H₂AlBr₅ (P1); rVV10; volume per atom 27 A^3/atom
In7AsSb6 (R3m); HSE06 hybrid DFT; calculated band gap 0.0 eV
ordered Hg₀.₁₂₅Zn₀.₈₇₅Te (P3m1); Stillinger-Weber (force field) (remark: without LO-TO splitting); highest-frequency Γ mode without LO–TO splitting 277 cm-1
15R-SiC, -0.8% uniaxial strain parallel to [112̄0]; DFT (PBEsol); volume per atom 10 A^3/atom [lab value: unstrained SiC (P3m1): volume = 10.34 Å³/atom (diffraction)]
Fe₂CrCSn (P4/mmm), -3% uniaxial strain parallel to [001]; PET-OMat-S (machine-learned potential); volume per atom 12 A^3/atom
NbCoNiSi2 (I-4m2); HSE06 hybrid DFT (remark: doubtful); volume per atom 13 A^3/atom
Au₂SnCuIn₂ (P4̄m2); DFT (PBEsol) (remark: without LO-TO splitting); highest-frequency Γ mode without LO–TO splitting 162 cm-1
B₅As₂P₃ (R3m); DFT (PBEsol); softest optical mode frequency at q = 0 (negative if unstable) 115.2 cm-1; ⟨ε∞⟩ 9.531; zero-frequency electronic refractive index (directional average) 3.087; signed birefringence (nε − nω) 0.012